DFT results

Formula & Symmetry & System & Method & Remark & Result & lab value \\
\hline
Be₂CaGe₂ & P4/nmm, no. 129 & - & DFT-PBE & - & density of electronic states g(E) within roughly 0.2 eV on either side of the Fermi level 0.140 states/eV per atom & - \\
C₄CrTaTi₂ & Cmmm, no. 65 & +1% strain applied along the [001] axis & MACE-MPA-0 (machine-learned potential) & - & mean atomic volume 9.9 Å³ per atom & - \\
Ga5ScN6 & R3 & - & DFT-PBE & - & calculated E_g 2.25 eV & - \\
PbS₂Sn & P4/mmm, no. 123 & shear strain of +4.5% between the [110] and [001] directions & MACE-MPA-0 (machine-learned potential) & - & lowest zone-center optical phonon frequency (negative if imaginary) -106.1 cm-1 & - \\
CN₅Nb₃Ta₃ & Cm, no. 8 & - & MACE-MPA-0 (machine-learned potential) & - & K_0 332 GPa & - \\
In2GeSiO7 & Cm & - & mBJ & - & calculated E_g 4.77 eV & - \\
Pt₂Se₃Te & P-3m1, no. 164 & (0001) biaxial strain, ε = -2% & DFT (LDA) & - & density of electronic states g(E) within roughly 0.4 eV on either side of the Fermi level 0.316 states/eV per atom & - \\
CGe₄Si₅ & R3m, no. 160 & - & DFT-PBEsol & - & density of electronic states g(E) within roughly 0.2 eV on either side of the Fermi level 0.099 states/eV per atom & - \\
H₆KMgY & P3m1, no. 156 & - & DFT-PBEsol & - & mean atomic volume 10.4 Å³ per atom & - \\
Cl₂CsI & R-3m, no. 166 & - & PBEsol+D3(BJ) & - & ΔH_f -1.45 eV/atom & formation enthalpy -1.324 eV/atom (powder, reaction calorimetry with aqueous silver nitrate) \\
Th2CoAu3 & P-6m2 & - & DFT (r2SCAN) & - & mean atomic volume 22.2 Å³ per atom & - \\
I₂K₂P₂Zn₃ & Ima2, no. 46 & - & PBE0@PBE & - & calculated minimum direct energy gap 3.966 eV & - \\
S₈VW₃ & Imm2, no. 44 & +0.5% strain applied along the [100] axis & PBE+D3(BJ) & - & a 3.167 angstrom; length of lattice vector b 23.83 angstrom; unit cell dimension c 5.457 angstrom; ρ 6.927 g/cc; mean nearest-neighbour distance 2.381 angstrom; minimum distance from W to its nearest neighbors 2.381 angstrom & - \\
BiNaO₆Ti₂ & P4mm, no. 99 & - & DFT-PBEsol & without LO-TO splitting & maximum zone-center phonon frequency (no LO-TO splitting) 790 cm-1 & - \\
CoMn & P-6m2, no. 187 & - & LAK & doubtful: it includes the strain energy of another functional's geometry & ΔH_f 0.90 eV/atom & - \\
B2 HgMn & - & - & AM05 & - & mean atomic volume 16.2 Å³ per atom & volume 18.38 Å³/atom (diffraction) \\
K2SrNiN6O12 & Fm-3 & at 1.5 GPa & DFT-PBEsol & - & total magnetic moment per atom 0.09 μB/atom & - \\
O₃SrTi & P4mm, no. 99 & (001) in-plane biaxial strain of +1.6%, no out-of-plane cell relaxation & MACE-MPA-0 (machine-learned potential) & without LO-TO splitting & maximum zone-center phonon frequency (no LO-TO splitting) 541 cm-1 & unstrained O3SrTi (cubic perovskite, Pm-3m): highest zone-centre phonon 546 cm⁻¹ (earlier experimental reports) \\
C₄GeSi₃ & P3m1, no. 156 & - & DFT-PBEsol & - & calculated E_g 1.86 eV & - \\
rutile (O₂Ti) & - & - & TASK & doubtful & effective mass of electrons 0.92 m_e & O2Ti (anatase, I41/amd): electron mass 1 m_e (approximate) \\
Ba₂O₆SnTi & P4/mmm, no. 123 & starting symmetry: Pmmm & DFT-PBE & - & total energy with respect to the P4/mmm structure 0.00 meV/atom & - \\
GaInSeTe & Ima2, no. 46 & (001) in-plane biaxial strain of +2%, no out-of-plane cell relaxation & DFT-PBEsol & - & mean nearest-neighbour distance 2.714 angstrom; minimum distance from Ga to its nearest neighbors 2.452 angstrom; longest Ga–neighbour distance in the first coordination sphere 2.662 angstrom & - \\
Sc₄SeTe₅ & Cm, no. 8 & - & rVV10 & - & calculated E_g 0.40 eV & - \\
zinc blende MgS & - & - & r2SCAN0 & - & calculated minimum direct energy gap 5.602 eV & - \\
STe₃Ti₂ & - & isolated sheet & PW91 & - & work function 5.24 eV & - \\
SiSn & P6₃mc, no. 186 & (0001) biaxial strain, ε = +0.5% & CHGNet 0.3.0 (machine-learned potential) & - & lowest zone-center optical phonon frequency (negative if imaginary) 61.31 cm-1 & - \\
HfPtSe₈Sn₂ & C2/m, no. 12 & - & DFT (r2SCAN) & - & ΔH_f -0.67 eV/atom & - \\
alpha-Al₂O₃ & - & under an applied pressure of 15 GPa & PET-MAD-S 1.6 (machine-learned potential) & without LO-TO splitting & maximum zone-center phonon frequency (no LO-TO splitting) 807 cm-1 & Al2O3 (corundum, R-3c) at ambient pressure: highest zone-centre phonon 751 cm⁻¹ (ceramic, Raman backscattering) \\
rock-salt SnTe & Fm-3m & at 3 GPa & DFT (r2SCAN) & - & mean atomic volume 30.4 Å³ per atom & SnTe (Fm-3m) at ambient pressure: volume 31.55 Å³/atom (diffraction) \\
Ba8P4OH2 & I4/mmm & - & DFT-PBEsol & - & ρ 4.811 g/cc; mean nearest-neighbour distance 2.758 angstrom; unit cell dimension c 34.72 angstrom & - \\
B2 NiAl & Pm-3m & - & EAM (force field) & - & Hill shear modulus 67.58 GPa; E_VRH 177.9 GPa; c11 198.3 GPa; c12 143.1 GPa; c44 121.1 GPa; Poisson's ratio (Voigt–Reuss–Hill average) 0.316 & shear modulus 71.5 GPa (polycrystal, 295 K), Young's modulus 206 GPa (B2), C11 204.6 GPa (single crystal), C12 143 GPa (B2, single crystal, 298 K), C44 112.1 GPa (single crystal), Poisson's ratio 0.313 (298 K) \\
face-centered cubic Co & - & FM & DFT (r2SCAN) & - & mean atomic volume 10.8 Å³ per atom & Co (Fm-3m): volume 11.13 Å³/atom (diffraction) \\